Calculated properties

According to r2SCAN+rVV10, NpBaNaCl₆ [P3̄1c] has a nearest-neighbour Np–Cl distance of 2.75 Å, a nearest-neighbour Na–Cl distance of 2.76 Å and a nearest-neighbour Ba–Cl distance of 3.07 Å.
According to DFT-r2SCAN, CrMg₆S₈ [Fm3̄m] has a site-projected magnetic moment of Cr of 2.68 μB.
According to DFT-HSE06, C₁₅H₁₇ClN₂O [P1̄] has a calculated bandgap energy of 2.34 eV.
At the DFT-HSE06 level, Rb₂Ni(H₂P₂O₇)₂·2H₂O [P1̄] shows a largest absolute integrated magnetization in any Ni atomic sphere of 1.75 μB.
At the DFT-r2SCAN level, Bi₅Rh₅Nb₄ [I4̄] shows a nearest-neighbour Nb–Rh distance of 2.57 Å and a nearest-neighbour Rh–Bi distance of 2.68 Å.
According to r2SCAN+rVV10, NpPb₂LiTe₄ [P2/m] has a nearest-neighbour Li–Te distance of 3.08 Å, a nearest-neighbour Np–Te distance of 3.12 Å and a nearest-neighbour Pb–Te distance of 3.22 Å.
According to DFT-r2SCAN, SnPrLi [P6₃mc] has a mean Li Bader volume of 3.8 Å^3, a mean Pr Bader volume of 25.0 Å^3 and a mean Sn Bader volume of 48.6 Å^3.
According to DFT-r2SCAN, alpha-Sn₂Pd has a mean Pd Bader volume of 19.8 Å^3 and a mean Sn Bader volume of 22.9 Å^3.
According to r2SCAN+rVV10, AgSeO₃ [P1̄] has an effective mass of electrons of 2.90 m_e.
At the DFT-HSE06 level, BaN₂ [I4/mmm] shows a calculated bandgap energy of 0.75 eV.
At the r2SCAN+rVV10 level, RbAgCrTe3 [P21/m] shows a Te 5s PDOS per atom integrated over occupied states of 1.8, a barycentre of the filled part of the Te 5s band referenced to the Fermi energy of -10.86 eV, a Te 5p PDOS per atom integrated over occupied states of 4.6 and a barycentre of the filled part of the Te 5p band referenced to the Fermi energy of -2.30 eV.
At the DFT-r2SCAN level, In₃Ag₂PdY₃ [P6̄2m] (remark: metallic, and in good metals electrons carry most of the heat) shows a B/G ratio of 2.10, a longitudinal elastic wave velocity (v_l) of 4.25 km s⁻¹, a transverse elastic wave velocity v_t of 2.29 km s⁻¹, a mean acoustic wave velocity of 2.56 km s⁻¹, a Debye temp. of 269 K and a minimum lattice contribution to the thermal conductivity of 0.61 W/(m K).
According to DFT-r2SCAN, RuCoTaSc [F4̄3m] has a Sc 3d PDOS per atom integrated over occupied states of 1.9, a barycentre of the filled part of the Sc 3d band referenced to the Fermi energy of -2.57 eV, a Ta 5d PDOS per atom integrated over occupied states of 3.9, a barycentre of the filled part of the Ta 5d band referenced to the Fermi energy of -2.79 eV, a Co 3d PDOS per atom integrated over occupied states of 7.8 and a barycentre of the filled part of the Co 3d band referenced to the Fermi energy of -2.36 eV.
According to r2SCAN+rVV10, hexagonal CdTe has a m_e* (DOS) of 0.097 m_e, an effective density of states in the conduction band at 300 K of 7.6e+17 cm⁻³, an energy distance from the lowest conduction band to the next of 0.70 eV, a m_h* of 0.85 m_e, a hole DOS effective mass of 1.3 m_e and a valence-band effective DOS at 300 K of 3.8e+19 cm⁻³. Experiment gives CdTe (F-43m) a hole mass of 0.63 m_e.
At the r2SCAN+rVV10 level, C10H6ClNO2 [P21/c] shows an electric field gradient V_zz at N of 11.5 ×10²¹ V/m², a η of the EFG at N of 0.82, an absolute value of the nuclear quadrupole coupling constant of nitrogen of 5.69 MHz, a highest pure quadrupole resonance frequency of nitrogen of 5.43 MHz, an electric field gradient V_zz at Cl of 34.7 ×10²¹ V/m² and a η of the EFG at Cl of 0.12.
At the DFT-r2SCAN level, V₆Si₅ [Ibam] shows a V/N of 12.9 Å³ per atom. In experiments on V6Si5 (Ibam), the volume is 13.22 Å³/atom (diffraction).
According to r2SCAN+rVV10, Ba₂PI [R3̄m] has a ΔE_f of -1.71 eV/atom.
At the r2SCAN+rVV10 level, AgFr₂I₅ [Fmmm] shows a V/N of 47.4 Å³ per atom.
According to DFT-r2SCAN, Zr5CSb3 [P63/mcm] has a lightness in the CIE L*a*b* color space of 76, a CIE 1976 a* coordinate of 2, a b* of 0.00 and a CIELAB chroma C* of 2.
At the DFT-r2SCAN level, WMo [Cmmm] shows a bulk modulus B_0 of 297 GPa.
At the r2SCAN+rVV10 level, Nb₄MnTe₈ [P6₃/mmc] shows an absolute local spin moment on Mn including SOC of 4.15 μB.
At the r2SCAN+U shifted to the HSE06 gap level, CoLi₃NaTeO₆ [C2] shows a static index of refraction (electronic only) of 1.80, an electronic contribution to the dielectric constant of 3.24, a real refractive index (589 nm) of 1.83, an optical birefringence (λ → ∞) of 0.053, a birefringence at 589 nm of 0.059 and an Abbe number (ν_d) of 43.
According to DFT-r2SCAN, IrNb₆Ta [Pm3̄] has a first-neighbor distance r(Nb–Nb) of 2.57 Å, a nearest-neighbour Nb–Ir distance of 2.91 Å and a nearest-neighbour Ta–Nb distance of 2.92 Å.
According to DFT-r2SCAN, AuMn₂Zr₃ [P4/mmm] has a mean atomic spin moment of manganese including its induced spin density of 2.35 μB.
According to DFT-r2SCAN, TaTiN [Pnma] has an elastic stiffness constant C44 of 109 GPa, an elastic stiffness constant C55 of 103 GPa and an elastic stiffness constant C66 of 131 GPa.
At the DFT-r2SCAN level, Ca5(BO3)3F [Cm] shows a B/G ratio of 2.63, a longitudinal elastic wave velocity (v_l) of 7.06 km s⁻¹, a transverse elastic wave velocity v_t of 3.55 km s⁻¹, a mean acoustic wave velocity of 3.98 km s⁻¹, a Debye temp. of 509 K and a minimum lattice contribution to the thermal conductivity of 1.5 W/(m K).
At the r2SCAN+U level, Cu₂Mn₃SnP₆O₂₄ [P1] shows an effective mass m_n* for electrons 10° away from the a axis of 3.6 m_e and an effective electron mass at 21° to the [110] direction of 6.5 m_e.
At the r2SCAN+rVV10 level, La4YSe7 [Cm] shows an electric field gradient V_zz at Y of -0.91 ×10²¹ V/m² and a η of the EFG at Y of 0.66.
At the r2SCAN+rVV10 level, C16H12BrNO5S [P-1] shows a nearest-neighbour C–H distance of 1.08 Å, a nearest-neighbour C–O distance of 1.21 Å, a first-neighbor distance r(C–C) of 1.38 Å, a nearest-neighbour C–N distance of 1.41 Å, a nearest-neighbour O–S distance of 1.43 Å and a nearest-neighbour C–Br distance of 1.90 Å.
According to DFT-r2SCAN, Pt₂Ca₂Ge [C2/c] has an absolute value of the nuclear quadrupole coupling constant of germanium of 16.0 MHz and a highest pure quadrupole resonance frequency of germanium of 2.67 MHz.
At the DFT-r2SCAN level, ScTbNa₂Se₄ [P2/m] shows an electron effective mass along [010] of 0.56 m_e, an effective mass m_n* for electrons 4° away from the a axis of 0.69 m_e and a conduction-band effective mass at 4° from the normal to the (001) plane of 1.2 m_e.
According to DFT-r2SCAN, GaMoVTi [F4̄3m] has a lightness in the CIE L*a*b* color space of 78, a CIE 1976 a* coordinate of 2, a b* of -4 and a CIELAB chroma C* of 4.